Task: estimate the r²SCAN result for Ca3Pt (Pnma).
Answer: field gradient Vzz (Pt) 12.6 ×10²¹ V/m² and field gradient's asymmetry (Pt) 0.28

Q: What does r²SCAN give for 193Ir Mössbauer spectroscopy of FeRhIr2 (I4/mmm)?
A: The quadrupole splitting (Ir) is 0.64 mm/s, the field gradient Vzz (Ir) is 4.14 ×10²¹ V/m² and the field gradient's asymmetry (Ir) is 0.00.

Q: What does r²SCAN give for perovskite TbRhO3?
A: The hole polaron mass is 2.9 m_e.

Task: estimate the r2SCAN+SOC result for NbFeSn2 (I4mm).
Answer: orbital moments (spins along [012], Fe) 0.065 μB and orbital moments (spins along [0 1 −0.02], Fe) 0.058 μB

Task: estimate the r²SCAN result for Eu4Ir (I41/amd).
Answer: quadrupole coupling size (Ir) 324 MHz and highest NQR line (Ir) 162 MHz

Task: estimate the r2SCAN with HSE06 band edges result for a native O interstitial (O_i) in CaAs2O6 (P-31m) (remark: further charges may be stable).
Answer: transition level above valence band (+3/+1) 0.95 eV and transition level below conduction band (+3/+1) 4.76 eV

Q: What does r²SCAN give for 197Au Mössbauer spectroscopy of La2AuZn5 (Cmcm)?
A: The quadrupole splitting (Au) is 3.97 mm/s, the field gradient Vzz (Au) is 36.4 ×10²¹ V/m² and the field gradient's asymmetry (Au) is 0.42.

Task: estimate the r²SCAN result for Sr2ZrIrO6 (I4/m).
Answer: sizes of spin moments (with spin-orbit coupling, Ir) 0.03 μB and net spin moment (with spin-orbit coupling) 0.07 μB per formula unit

Task: estimate the r2SCAN with HSE06 band edges result for interstitial Ru in cubic Sc2O3 (Ia-3) (in the growth that favours it most) (remark: further charges may be stable).
Answer: formation energy with Fermi level at valence band top (charge +2) -2.22 eV and formation energy with Fermi level at valence band top (charge +1) 1.68 eV

Q: What does r2SCAN with HSE06 band edges give for W on Bi's site in SrBi2O6 (P-31m) (in equilibrium with the phases into which the crystal would decompose)?
A: The formation energy with Fermi level at valence band top (charge +1) is -1.03 eV.

Q: What does r²SCAN give for FeNiIr2 (I-4m2)?
A: The field gradient Vzz (Fe) is -0.26 ×10²¹ V/m².

Q: What does r²SCAN give for 197Au Mössbauer spectroscopy of Ca2Au2Ga3 (C2/m)?
A: The quadrupole splitting (Au) is -1.02 mm/s, the field gradient Vzz (Au) is -9.20 ×10²¹ V/m² and the field gradient's asymmetry (Au) is 0.54.

Q: What does r2SCAN+SOC give for Hf2CoPt (Cmcm)?
A: The magnetic anisotropy constant is 0.12 MJ/m³ and the magnetic anisotropy energy is 0.054 meV per magnetic atom.

Q: What does r2SCAN+rVV10 give for Ba2S (P4/nmm)?
A: The states at the Fermi level is 0.53 per eV per atom.

Task: estimate the r2SCAN+U result for CoRhTaO6 (P42nm).
Answer: net magnetic moment 0.11 μB per atom

Task: estimate the r²SCAN result for Fe4CoPtSi2 (P-4m2).
Answer: field gradient Vzz (Si) 0.15 ×10²¹ V/m² and field gradient's asymmetry (Si) 0.35

Q: What does r2SCAN+SOC give for BaLaAuSe2S (Cmcm)?
A: The undoped Seebeck coefficient (b, 900 K) is 19 μV/K.

Task: estimate the r2SCAN with HSE06 band edges result for Sb on Si's site in open-framework Si (Si24) (Cmcm) (site 8f at 0 0.24 0.05, in the growth that favours it most) (remark: further charges may be stable).
Answer: formation energy with Fermi level in mid gap 0.79 eV

Task: estimate the r²SCAN result for MnPaP2N6 (C2/c).
Answer: mean field temperature 198 K, magnon bandwidth 26 meV and fastest magnon speed 10 km/s

Q: What does GW (G₀W₀@r2SCAN) give for CuMgVO4 (Cmcm)?
A: The calculated band gap is 2.35 eV.

Q: What does r2SCAN+U shifted to the HSE06 gap give for FeV5(PO4)6 (P1)?
A: The direct absorption at 589 nm is 8.5 per μm.

Q: What does r2SCAN+SOC give for ScRh4PdGa2 (P4/mmm)?
A: The orbital moments (spins along c, Rh) is 0.023 μB, the orbital moments (spins along c, Pd) is 0.038 μB and the orbital moments (spins along a, Rh) is 0.019 μB.

Task: estimate the r²SCAN result for ZrIrGa (Pnma).
Answer: quadrupole coupling size (Ir) 478 MHz and highest NQR line (Ir) 256 MHz

Task: estimate the r2SCAN+U result for BaLa3Ti4O12 (P1).
Answer: effective density of valence states at 300 K 1.3e+20 per cm³ and distance to the next valence band of its spin 0.08 eV

Task: estimate the r²SCAN result for ordered Ga0.25Al0.75N (P-43m) (remark: signs depend on the cell's orientation).
Answer: electrons' part of the Pockels coefficient (r41) -0.24 pm/V

Measurements on BaCu2GeS4 (P3121) find a band gap of 2.47 eV (powder).
Q: What does G₀W₀@PBE give for BaCu2GeS4 (P3121) (on the r2SCAN structure)?
A: The calculated band gap is 2.29 eV.

Q: What does PBE0 give for the N–Mg complex (NO–MgAl) in rhombohedral perovskite LaAlO3?
A: The transition level above valence band (+4/+3) is 0.50 eV, the transition level above valence band (+3/+2) is 1.62 eV and the transition level above valence band (-1/-2) is 2.63 eV.

Q: What does r2SCAN+rVV10 with HSE06 band edges give for Pca21 Bi2MoO6(110) on Pm-3m CsPbCl3(100) (remark: this method missed its lab check)?
A: The conduction offset (film less substrate) is 0.08 eV.

Q: What does r²SCAN give for Sr4PdPt (P4/mmm)?
A: The field gradient Vzz (Pt) is -0.63 ×10²¹ V/m² and the field gradient's asymmetry (Pt) is 0.00.

Q: What does r²SCAN give for V2RuIr (P21/m)?
A: The field gradient's asymmetry (Ru) is 0.54, the field gradient Vzz (Ir) is -6.65 ×10²¹ V/m² and the field gradient's asymmetry (Ir) is 0.05.

Task: estimate the HSE06+SOC result for CuAu-ordered CuInSe2.
Answer: undoped Seebeck coefficient (600 K) -402 μV/K and undoped Seebeck coefficient (900 K) -257 μV/K

Task: estimate the PBEsol result for CeScSi-type TbTiGe.
Answer: resistivity at 300 K (a) 72 μΩ cm and resistivity at 300 K (c) 83 μΩ cm